K2CuSbBr6 [Fm-3m] was studied in PBE, where its theoretical band gap equals 0.26 eV.
Within PBEsol, RuIr [P4/mmm] (+2.25% (001) biaxial strain, out-of-plane dimension fixed) is found to have a mean distance to the nearest neighbour of 2.717 Å, a shortest distance from Ru to its first shell of neighbours of 2.717 Å and a longest distance from Ru to its first shell of neighbours of 2.744 Å.
α-BeCl2 (uniaxial strain ∥ [001]: +4.5%) was studied in r2SCAN+D3(BJ), where its volume equals 22.3 Å³ per atom. When unstrained BeCl2 (Ibam) is measured, the volume is 22.58 Å³/atom (diffraction).
MnGeSb2TeSe4 [Cm] was studied in r2SCAN, where its magnetic moment equals 0.56 μB per atom.
Within PBEsol, Ti3Ag [Pm-3m] (remark: doubtful: differences from other cells or methods may come from unequal k-meshes, smearings or other settings) is found to have a largest spin moment on one atom of 0.000 μB.
In2PAs [P-4m2] was studied in GFN1-xTB (tight binding) (remark: without LO-TO splitting), where its highest zone-center phonon equals 326 cm⁻¹.
A sheet of NbMoS4 (+3% uniaxial strain in its plane, at right angles to a shortest lattice vector) was studied in PET-OMAD-S (machine-learned potential), where its energy relative to the unstrained cell equals 6.772 meV/atom and its uniaxial stress, positive in tension equals 2.384 N/m.
Within LDA, Na4Mn4PAs3 [Pmm2] (no spin) is found to have a density of states within about 0.4 eV of the Fermi level of 0.979 states/eV per atom.